DFT results

[r2SCAN meta-GGA] Li4CaZn2 in Cmmm: energy of formation = -0.1 eV per atom
[Boltzmann equation in r2SCAN, with Mg's mass set to 65.4] Mg3S4Zn in P-43m, no. 215, temperature: 300, mass of: Mg, mass: 65.4: mean lattice thermal conductivity at 300 K by the Boltzmann equation in r2SCAN, with one element's mass changed = 24.49 W/(m K), lattice thermal conductivity in its best direction at 300 K by the Boltzmann equation in r2SCAN, with one element's mass changed = 24.49 W/(m K), lattice thermal conductivity in its worst direction at 300 K by the Boltzmann equation in r2SCAN, with one element's mass changed = 24.49 W/(m K), ratio of the best direction's lattice thermal conductivity to the worst's at 300 K by the Boltzmann equation in r2SCAN, with one element's mass changed = 1.00, mean lattice thermal conductivity with one isotope of each element at 300 K by the Boltzmann equation in r2SCAN, with one element's mass changed = 26.42 W/(m K), mean width of the phonons, as a share of their frequency, at 300 K by the Boltzmann equation in r2SCAN, with one element's mass changed = 1.47 %
[r2SCAN meta-GGA] lisiguangite (BiCuPtS3): volume = 20 Å³ per atom [experiment: volume = 20.32 Å³/atom (diffraction)]
[strained cells' stresses (r2SCAN)] double perovskite La2MgO6Pt: longitudinal modulus, as AMSET was given it = 253 GPa
[r2SCANh] CaCrF6 in R-3, no. 148: calculated band gap = 2.2 eV
[r2SCAN+rVV10] Ba5Bi2O2 in P4/mmm, no. 123, (102) facet (remark: may be polar): surface energy = 0.7 J/m²
[r2SCAN+rVV10] K3S4Sb in I-43m, no. 217, (110) facet: ionization potential = 4.2 eV
[an independent-particle absorption spectrum (r2SCAN+rVV10, shifted to G0W0's gap)] AsSb3Te6 in P21/m, no. 11: long-wave birefringence by independent particles = 1.073, spread of the onset of absorption between polarisations = 0.15 eV, long-wave refractive index by independent particles = 5.20, electronic permittivity by independent particles = 27.00, limiting solar efficiency of a film 100 nm thick = 5.2 %, calculated height of the onset of absorption above the band gap = 0.18 eV